Simulation summary

Task: estimate the DFT-r2SCAN result for CaNiIr<sub>2</sub>Ga<sub>4</sub> in R-3m, rhombohedral.
Answer: enthalpy of formation -0.51 eV per atom

Q: What does DFT-r2SCAN give for Y<sub>2</sub>MnRu<sub>5</sub>B<sub>2</sub> in P4/mbm, tetragonal?
A: The enthalpy of formation is -0.40 eV per atom.

Task: estimate the DFT-r2SCAN result for AgMnS<sub>2</sub> in Cm, monoclinic.
Answer: enthalpy of formation -0.60 eV per atom

Task: estimate the DFT-r2SCAN result for LaY3Mg4 in P4/mmm.
Answer: enthalpy of formation -0.11 eV per atom

Q: What does DFT-r2SCAN give for TiPd<sub>5</sub>Zn<sub>4</sub> in P4/mmm, tetragonal?
A: The enthalpy of formation is -0.59 eV per atom.

Q: What does r²SCAN+rVV10 give for C<sub>14</sub>H<sub>20</sub>N<sub>2</sub>O in P-1, triclinic?
A: The enthalpy of formation is -0.12 eV per atom.

Q: What does DFT-r2SCAN give for Li<sub>3</sub>Dy<sub>2</sub>ErS<sub>6</sub> in C2/m, monoclinic?
A: The enthalpy of formation is -2.13 eV per atom.

Task: estimate the DFT-r2SCAN result for Ca<sub>8</sub>PtZn<sub>2</sub> in Cm, monoclinic.
Answer: enthalpy of formation -0.26 eV per atom

Q: What does DFT-r2SCAN give for Ba4Au3Ge5 in P-6m2?
A: The enthalpy of formation is -0.68 eV per atom.

Q: What does DFT-r2SCAN give for Ca2Au6Sn3 in P-62m?
A: The enthalpy of formation is -0.42 eV per atom.

Q: What does r²SCAN+U give for Tl2CuF8 in C2/m?
A: The enthalpy of formation is -1.96 eV per atom.

Task: estimate the DFT-r2SCAN result for Hf5TiIn4 in P4/mmm.
Answer: enthalpy of formation -0.21 eV per atom

Task: estimate the r²SCAN+rVV10 result for C<sub>17</sub>H<sub>14</sub>O<sub>6</sub> in P-1, triclinic.
Answer: enthalpy of formation -0.29 eV per atom

Q: What does r²SCAN+U give for V<sub>5</sub>O<sub>6</sub>(BO<sub>3</sub>) in Cmc2<sub>1</sub>, orthorhombic?
A: The enthalpy of formation is -2.48 eV per atom.

Q: What does r²SCAN+rVV10 give for FrTl2Cl3 in I4/mmm?
A: The enthalpy of formation is -1.49 eV per atom.

Q: What does DFT-r2SCAN give for La<sub>12</sub>MgSi<sub>5</sub> in Immm, orthorhombic?
A: The enthalpy of formation is -0.47 eV per atom.

Q: What does DFT-r2SCAN give for La<sub>2</sub>ZrCo<sub>9</sub> in R-3m, rhombohedral?
A: The enthalpy of formation is 0.04 eV per atom.

Task: estimate the r²SCAN+rVV10 result for AgIrTe4 in P2/m.
Answer: enthalpy of formation -0.18 eV per atom

Q: What does DFT-r2SCAN give for Sc4PdZn in P4/mmm?
A: The enthalpy of formation is -0.42 eV per atom.

Task: estimate the DFT-r2SCAN result for MnAl<sub>4</sub> in Cm, monoclinic.
Answer: enthalpy of formation -0.16 eV per atom
Measurements on MnAl4 (P63/mmc) find a formation enthalpy of -108.4 kJ/mol, or -0.2246 eV/atom.

Q: What does r²SCAN+rVV10 give for Ni<sub>2</sub>VTe<sub>3</sub> in P2<sub>1</sub>/m, monoclinic?
A: The enthalpy of formation is -0.35 eV per atom.

Task: estimate the DFT-r2SCAN result for VCoSi in F-43m, cubic.
Answer: enthalpy of formation -0.53 eV per atom

Q: What does r²SCAN+rVV10 give for K<sub>8</sub>Sb<sub>2</sub>Te in Immm, orthorhombic?
A: The enthalpy of formation is -0.73 eV per atom.

Task: estimate the DFT-r2SCAN result for CuRh2CaB in P4/mmm.
Answer: enthalpy of formation -0.42 eV per atom

Task: estimate the DFT-r2SCAN result for CoInTiSe<sub>3</sub> in P2<sub>1</sub>/m, monoclinic.
Answer: enthalpy of formation -0.78 eV per atom

Task: estimate the DFT-r2SCAN result for Pt4Ge3Si in Pm.
Answer: enthalpy of formation -0.52 eV per atom

Task: estimate the DFT-r2SCAN result for BaMgAl<sub>2</sub>Sn in Imm2, orthorhombic.
Answer: enthalpy of formation -0.36 eV per atom

Task: estimate the r²SCAN+rVV10 result for CaTeS2Br in P21/m.
Answer: enthalpy of formation -1.09 eV per atom

Q: What does DFT-r2SCAN give for Y<sub>2</sub>AgZn<sub>4</sub>Ga<sub>3</sub> in P-4m2, tetragonal?
A: The enthalpy of formation is -0.45 eV per atom.

Task: estimate the DFT-r2SCAN result for K<sub>3</sub>YTa<sub>2</sub>O<sub>8</sub> in P-3m1, trigonal.
Answer: enthalpy of formation -2.90 eV per atom

Task: estimate the DFT-r2SCAN result for Mg<sub>2</sub>RhPt in P4/mmm, tetragonal.
Answer: enthalpy of formation -0.72 eV per atom

Q: What does DFT-r2SCAN give for PtAl in C2/m, monoclinic?
A: The enthalpy of formation is -1.03 eV per atom.
In experiments on PtAl (P213), the formation enthalpy is -47.95 kcal/mol (298 K).